DFT results

Experimentally, HfRu (Pm-3m) has a volume of 16.77 Å³/atom (diffraction). When CsCl-type HfRu is calculated with PBE+SOC, the V/N is 17.0 Å^3/atom. When PbTe (Fm-3m) is measured, the volume is 33.60 Å³/atom (diffraction). When rock-salt lead telluride (Fm-3m) is calculated with DFT (PBE), the V/N is 35.4 Å^3/atom. We ran DFT (PBEsol) on KAgBr2 (P4/mmm) (remark: doubtful: the cell and its end members may not have kept one structure) and found that its AgBr–KBr mixing energy (Fm-3m endmembers as reference) is 105.1 meV per atom. When cubic titanium monosilicide (Fm-3m) is calculated with r2SCAN meta-GGA (remark: doubtful), the dimensionless electron–phonon coupling λ_el-ph is 0.212 and the electronic mean free path ℓ at 300 K is 10.49 nm. We ran DFT (PBE) on tetragonal hafnium zirconium titanium nitride (HfZr2TiN4) (I-4m2) and found that its V/N is 11.6 Å^3/atom. Experimentally, BaCO3 (Pnma) has a bulk modulus of 50.4 GPa (high-pressure X-ray diffraction). We ran DFT (PBEsol) on rhombohedral barium carbonate (R3m) and found that its compression modulus is 48 GPa. We ran RPBE on AlB2-type magnesium diboride (P6/mmm) ([11-20] axis strained uniaxially by -0.5%) and found that its average DOS within approximately ±0.2 eV of the Fermi level is 0.237 states/eV per atom, its ⟨v_F⟩ is 8.247 10⁵ m/s, its energy relative to the unstrained structure is 0.279 meV per atom and its longitudinal stress in uniaxial tension (+) or compression (−) is -2.045 GPa. We ran DFT (PBEsol) on tetragonal hafnium ruthenium platinum silicide (HfRuPtSi2) (I-4m2) (remark: without LO-TO splitting) and found that its highest phonon wavenumber at q = 0 (without LO–TO splitting) is 572 cm^-1.